With r²SCAN, we obtain for V<sub>2</sub>O [C222, No. 21] an atomic volume of 11 Å3/atom.
Calculations on ZrMoPCl [Pmm2] with LDA yield a D(E) averaged from about 0.2 eV below to about 0.2 eV above E<sub>F</sub> of 0.462 states/eV per atom and an average electron speed at the Fermi level of 2.674 10⁵ m/s.
Calculations on MoTi<sub>5</sub>N<sub>6</sub> [C2/m, No. 12] (-1.2% [001] uniaxial strain) with r²SCAN yield an atomic volume of 10 Å3/atom.
With PBE, we obtain for bcc Ag (remark: doubtful) a D(E) averaged from about 0.2 eV below to about 0.2 eV above E<sub>F</sub> of 0.288 states/eV per atom and an E − E<sub>fcc</sub> of 38.95 meV per atom.
With PBEsol, we obtain for Hg<sub>3</sub>Pb<sub>2</sub>Se<sub>5</sub> [I-4m2, No. 119] an atomic volume of 32 Å3/atom.
Calculations on c-BN (1.5 GPa) with PBE yield a harmonic average of the effective mass of holes over crystal directions of 0.523 m₀.
With PBEsol, we obtain for rock-salt RbI [Fm-3m] (at 1 GPa) a calculated E<sub>g</sub>^dir of 3.957 eV. In experiments on RbI (rocksalt, Fm-3m) at ambient pressure, the band gap is 6.1 eV.
Calculations on tetragonal GeO<sub>2</sub> (-4.5% [001] uniaxial strain) with rigid-ion Morse (force field) yield an atomic volume of 9 Å3/atom. Experiment gives unstrained GeO2 (P42/mnm) a volume of 9.20 Å³/atom (diffraction).
With PBE, we obtain for Co<sub>3</sub>Rh [Cmmm, No. 65] (under +1.5% shear between [001] and [010]) an average nearest-neighbor distance ⟨d<sub>NN</sub>⟩ of 2.483 Å, a smallest first-neighbour distance of rhodium of 2.558 Å and a largest Rh–ligand distance in the first coordination shell of 2.599 Å.
Calculations on NbTiSi<sub>4</sub> [F222, No. 22] with PET-MAD-S 1.6 (machine-learned potential) yield an atomic volume of 14 Å3/atom.
With PBE, we obtain for η-Sn<sub>4</sub>Au [Ccce, No. 68] (remark: doubtful) a D(E) averaged from about 0.2 eV below to about 0.2 eV above E<sub>F</sub> of 0.478 states/eV per atom.
With r²SCAN+rVV10, we obtain for InScYN<sub>3</sub> [I4mm, No. 107] a harmonic average of the effective mass of holes over crystal directions of 0.412 m₀.
With PET-MAD-S 1.6+D3(BJ) (machine-learned potential), we obtain for Sb<sub>2</sub>STe<sub>2</sub> [P3m1, No. 156] (biaxial ε<sub>∥</sub> = -2.4%, (0001) plane) an atomic volume of 29 Å3/atom.
Calculations on SnLi<sub>2</sub>TeO<sub>6</sub> [R3, No. 146] with PBEsol yield a CBM effective mass of 0.47 m₀.
With WC, we obtain for ZrHfN<sub>2</sub> [P4mm, No. 99] (remark: doubtful: it includes the strain energy of another functional's geometry) an enthalpy of formation of -1.9 eV atom⁻¹.
Calculations on AlCuO<sub>2</sub> [P4mm, No. 99] with LDA (remark: without LO-TO splitting) yield a highest phonon wavenumber at q = 0 (without LO–TO splitting) of 845 cm-1. Experimentally, AlCuO2 (delafossite, R-3m) has a highest zone-centre phonon of 767 cm⁻¹ (powder, Raman spectroscopy).